First-principles data

Q: What does PBEsol give for TaV2Nb2Si10 (I4/mmm) (at 7.5 GPa)?
A: The V/N is 13 Å3/atom.

Task: estimate the HSE06 result for orthorhombic perovskite yttrium scandate (under uniaxial strain of -3% in the [001] direction, other dimensions fixed).
Answer: calculated minimum vertical band gap 6.468 eV and median optical transition energy 10.51 eV

Q: What does r2SCAN give for In3GaAs2Sb2 (Amm2) ((010) in-plane biaxial strain of -1%)?
A: The ΔE vs. the undeformed cell is 2.010 meV/atom and the ⟨σ∥⟩ (tension positive) is -1.048 GPa.

Task: estimate the HSE06+D3 result for PbH3Cl (Cmc21).
Answer: calculated band gap Eg 4.9 eV

Q: What does MACE-MPA-0 (machine-learned potential) give for Ba2Al2P2O (I4/mmm)?
A: The bulk modulus K is 44 GPa.

Task: estimate the v2-sregTM result for CrGa (P213) (remark: not the ground state; doubtful).
Answer: density of states N(E) averaged over approximately EF ± 0.2 eV 0.995 states/eV per atom

Q: What does r2SCAN give for Pb7SSe5Te (R3m) (under uniaxial strain of +1.5% in the [0001] direction)?
A: The V/N is 30 Å3/atom.

Task: estimate the LDA result for Y3Ni4Ge4 (Immm).
Answer: density of states N(E) averaged over approximately EF ± 0.4 eV 0.625 states/eV per atom

Task: estimate the r2SCAN result for PtCu6In (P-6m2).
Answer: unit cell dimension a 5.306 Å, lattice parameter c 4.303 Å, ρ 10.94 g/cm3 and nearest-neighbor distance averaged over all atoms 2.585 Å

Q: What does SCAN+rVV10 give for TaSn2Se4Te2 (P3m1)?
A: The enthalpy of formation is -0.1 eV atom⁻¹.

Task: estimate the r2SCAN result for MgHf3Pt2 (P4/mmm).
Answer: calculated band gap Eg 0.0 eV

Task: estimate the optB86b-vdW result for NiCu7 (I4/mmm).
Answer: calculated band gap Eg 0.0 eV

Q: What does r2SCAN give for LiScZr2O6 (R3)?
A: The V/N is 12 Å3/atom.

Task: estimate the PBEsol result for molybdenum dioxide (C2/m).
Answer: density of states N(E) averaged over approximately EF ± 0.2 eV 0.481 states/eV per atom, spin polarization ratio near the Fermi energy 9.07 %, maximum spin magnetic moment on a single atom 1.803 μB and structural energy difference relative to the Pa-3 form -4.45 meV/atom

Q: What does rev-vdW-DF2 give for HfZr2TaTe8 (C2/m)?
A: The density of states N(E) averaged over approximately EF ± 0.4 eV is 0.451 states/eV per atom.

Q: What does GLLB-SC give for Ba2Sr2Se3Te (I4/mmm)?
A: The me* is 0.41 m_0.

Task: estimate the rVV10 result for C17H10N5O8Se4 (P-1) (remark: without LO-TO splitting).
Answer: highest phonon wavenumber at q = 0 (without LO–TO splitting) 3221 cm^-1

Q: What does HSE12s give for Sc4GaSeS2 (P2/m)?
A: The V/N is 19 Å3/atom.

Q: What does PET-MAD-S 1.6 (machine-learned potential) give for CuNb13O33 (C2/m)?
A: The V/N is 14 Å3/atom.
In experiments on it, the volume is 14.04 Å³/atom (294 K, diffraction).

Q: What does r2SCAN give for Cs2HfF4I2 (I4/mmm)?
A: The V/N is 34 Å3/atom.

Q: What does MACE-MPA-0 (machine-learned potential) give for W2Co8NiGa (P3m1)?
A: The enthalpy of formation is 0.0 eV atom⁻¹.

Task: estimate the PBEsol result for Mo2Ag2CoAl3 (P4mm).
Answer: density of states N(E) averaged over approximately EF ± 0.2 eV 0.691 states/eV per atom, spin polarization ratio near the Fermi energy -9.86 %, G_Hill 64.72 GPa, Hill-averaged Young's modulus 170.7 GPa, elastic stiffness constant C11 208.4 GPa and elastic stiffness constant C12 164.2 GPa

Task: estimate the LDA result for FeNi2B (Pnma) ((001) in-plane biaxial strain of +1.5%, no out-of-plane cell relaxation).
Answer: density of states N(E) averaged over approximately EF ± 0.4 eV 0.818 states/eV per atom, spin polarization ratio near the Fermi energy -48.39 % and maximum spin magnetic moment on a single atom 2.294 μB

Task: estimate the PBEsol+DMFT result for Mn3FeZn12 (Im-3m).
Answer: maximum long-time d-shell magnetic moment in the paramagnetic phase 2.204 μB and maximum instantaneous local moment of a d shell 2.691 μB

Task: estimate the ωB97X result for C28H26N4S4 (P-1) (under 4.5 GPa).
Answer: calculated minimum vertical band gap 4.546 eV

Q: What does PBEsol give for SrLuF5 (Immm)?
A: The V/N is 19 Å3/atom.

Task: estimate the PET-OMAD-S (machine-learned potential) result for Hf3Ru4Ge4 (Immm).
Answer: enthalpy of formation -0.6 eV atom⁻¹

Q: What does HSE06 give for Zr2Fe8SiGe3 (Amm2) (FM ordering)?
A: The V/N is 15 Å3/atom.

Q: What does r2SCAN+D3(BJ) give for C5H5N3Te (P-1)?
A: The V/N is 12 Å3/atom.

Task: estimate the r2SCAN result for La3YLu2O9 (P3m1) ((10-10) in-plane biaxial strain of -3%, no out-of-plane cell relaxation).
Answer: me* 1.85 m_0

Q: What does HSE06+D3(BJ) give for selenium (C2/c) ((001) in-plane biaxial strain of +1%, no out-of-plane cell relaxation)?
A: The calculated band gap Eg is 1.8 eV.
When unstrained Se (P3121) is measured, the band gap is 1.74 eV.

Task: estimate the PBEsol result for U2Rh2In (P4/mbm).
Answer: unit cell dimension a 7.542 Å, lattice parameter c 3.478 Å, ρ 13.37 g/cm3 and nearest-neighbor distance averaged over all atoms 2.768 Å
Measurements on U2Rh2In (P4/mbm) find a = 7.553 Å (X-ray diffraction).